Compound	Space group	Case	Theory	Remark	Result	measured
cubic double perovskite Sr2GaSbO6	-	-	GGA-PBEsol	-	energy relative to the P4/mbm phase -5.43 meV atom⁻¹	-
orthorhombic ZnMn2O4	Imma	+0.5% biaxial strain in the (001) plane	MS2	-	magnetic moment 0.29 μB per atom	-
tetragonal RuCoNiSi6	I4mm	-	PET-OMat-S (machine-learned potential)	without LO-TO splitting	highest-frequency Γ mode without LO–TO splitting 361 cm^-1	-
orthorhombic AuAg8In2Sb	Amm2	+1.6% biaxial strain in the (001) plane	GGA-PBE	-	lattice constant a 4.253 Å; cell parameter along the b axis 6.254 Å; unit cell dimension c 17.85 Å; density 9.873 g/cm3; mean nearest-neighbour (NN) spacing 2.890 Å; minimum first-shell coordination distance d_min of Sb 2.889 Å	-
orthorhombic ordered Ge0.2Si0.8C	Imm2	-	GFN1-xTB (tight binding)	-	theoretical Eg (direct) 2.158 eV	-
hexagonal LaMg2	P63/mmc	-	PBEsol+D3(BJ)+U	-	density of states within about 0.4 eV of the Fermi energy 1.097 states/eV per atom	-
TaNbW2C2N2	Pmm2	+4.5% biaxial strain in the (001) plane	GGA-PBEsol	-	theoretical Eg 0.00 eV	-
trigonal Sc2GaN3	P-3m1	-2.4% uniaxial strain along [11-20]	PET-MAD-S 1.6 (machine-learned potential)	-	min. optical phonon freq. at Γ (imag. as negative) 83.31 cm^-1	-
tetragonal TiV4Si3	I4/mcm	-	r²SCAN	-	heat of formation -0.59 eV per atom	-
chalcopyrite ZnGeP2	I-42d	-3% biaxial strain in the (001) plane	r²SCAN	-	theoretical Eg (direct) 1.802 eV	unstrained ZnGeP2 (chalcopyrite, I-42d): smallest direct gap = 2.37 eV (298 K)
monoclinic Ga4Al3As7	Cm	-2.4% biaxial strain in the (100) plane	LDA	-	directionally averaged hole effective mass (harmonic mean) 0.169 m₀; energy relative to the unstrained structure 13.34 meV atom⁻¹; mean in-plane stress σ∥ (positive = tensile) -4.099 GPa	-
tetragonal Ga3P2As	I-4m2	on the lattice of In3P2As	GFN1-xTB (tight binding)	-	B0 28 GPa	-
monoclinic Nb4AlN5	C2/m	-	r²SCAN	-	density of states within about 0.2 eV of the Fermi energy 0.293 states/eV per atom	-
rhombohedral LiWO2	R-3m	-	WC	-	theoretical Eg 0.00 eV	-
trigonal LuYO3	P3m1	+1% biaxial strain in the (0001) plane	GW (G0W0 from PBE)	doubtful: the result may have an error that comes from the set-up or the analysis	theoretical Eg (direct) 4.521 eV	-
gamma′-Fe4C	Pm-3m	-	GGA-PBE	-	mean atomic volume 10.7 Å³/atom	-
monoclinic Na2NiF5	C2/m	-	PBE+U	-	magnetic moment 0.00 μB per atom	-
hexagonal ordered Ta0.5Nb0.5C	P-6	-1% biaxial strain in the (10-10) plane	GGA-PBEsol	-	density of states within about 0.4 eV of the Fermi energy 0.539 states/eV per atom; energy relative to the unstrained structure 2.701 meV atom⁻¹; mean in-plane stress σ∥ (positive = tensile) -3.373 GPa	-
B2NP	P3m1	-	rev-vdW-DF2	-	theoretical Eg (direct) 1.086 eV	-
chalcopyrite AgGaS2	-	started as I-42d	GGA-PBE	doubtful	mean high-frequency relative permittivity 7.217; long-wavelength refractive index n∞ averaged over polarisation directions 2.686	electronic permittivity = 5.7 (chalcopyrite), refractive index = 2.4 (chalcopyrite, mid-infrared)
monoclinic GdSO4Cl	P21/c	-	PBE+U	-	lattice constant a 9.593 Å; cell parameter along the b axis 6.621 Å; unit cell dimension c 6.911 Å; lattice parameter β (conventional cell) 104.3 deg	a = 9.437, b = 6.576, c = 6.801 Å (single crystal, single-crystal structure determination, on the paper's own axes)
rhombohedral ordered GaP0.5As0.5	R3m	on the lattice of In2PAs	GFN1-xTB (tight binding)	without LO-TO splitting	highest-frequency Γ mode without LO–TO splitting 235 cm^-1	-
Ru	-	+3% biaxial strain in the (10-10) plane, other dimensions held	GGA-PBE	-	min. optical phonon freq. at Γ (imag. as negative) 165.0 cm^-1	-
fluorite CaF2	-	+2.4% biaxial strain in the (001) plane, other dimensions held	GGA-PBEsol	without LO-TO splitting	highest-frequency Γ mode without LO–TO splitting 311 cm^-1	unstrained CaF2 (fluorite, Fm-3m): highest zone-centre phonon = 323 cm⁻¹ (single crystal, 300 K, Raman spectroscopy)
SnGe4Si	P3m1	-	MACE-MPA-0 (machine-learned potential)	without LO-TO splitting	highest-frequency Γ mode without LO–TO splitting 346 cm^-1	-
Cr3Fe9O16	Pmm2	-	PBE+U	-	magnetic moment 0.00 μB per atom	-
tetragonal Ca2TiPbO6	P4/mmm	-	GGA-PBEsol	-	heat of formation -2.33 eV per atom	-
monoclinic ordered W0.25Mo0.75	P2/m	-	GGA-PBEsol	-	theoretical Eg 0.00 eV	-
Ge3Sn3N8	C2	-	PET-OMat-S (machine-learned potential)	-	min. optical phonon freq. at Γ (imag. as negative) 82.92 cm^-1	-
hexagonal Hf3Co3GeSi2	P-6	on the lattice of Ti3Co3GeSi2	r²SCAN	-	theoretical Eg 0.00 eV	-
rhombohedral ordered PbSe0.5Te0.5	R-3m	-	revPBE	-	mean atomic volume 33.3 Å³/atom	-
rhombohedral LaIr3	R-3m	+1% uniaxial strain along [1-100]	MACE-MPA-0 (machine-learned potential)	-	mean atomic volume 18.9 Å³/atom	-